Simulation summary

SnZrBa2O6 in Fm-3m, fixed Ba2TiSnO6 cell | PBE | theoretical band gap 4.88 eV; vs lab value: unstrained BaZr0.5Sn0.5O3 (alloy, Pm-3m): band gap = 4.2 eV (UV-vis diffuse reflectance at room temperature)
ordered Cd0.5Zn0.5S in P3m1, (0001) biaxial strain, ε = -3% | HSEsol | theoretical band gap 2.09 eV
SnAs in Fm-3m, on the lattice of SnSb | r2SCAN | average DOS within approximately ±0.2 eV of the Fermi level 0.412 states/eV per atom | mean Fermi velocity ⟨vF⟩ 12.36 10⁵ m/s | arithmetic mean of the Voigt and Reuss shear moduli 23.94 GPa | E_VRH 54.02 GPa | elastic modulus C11 52.67 GPa | elastic modulus C12 9.98 GPa
TaAgCs2S4 in Fddd | PET-MAD-S 1.6 (machine-learned potential) | enthalpy of formation -1.30 eV atom⁻¹